Computed values

formula  symmetry  theory  mean atomic volume [Å³/atom]  experimental value
titanite (CaO5SiTi)  C2/c, #15  r2SCAN+rVV10  11.4  volume 11.43 Å³/atom (diffraction)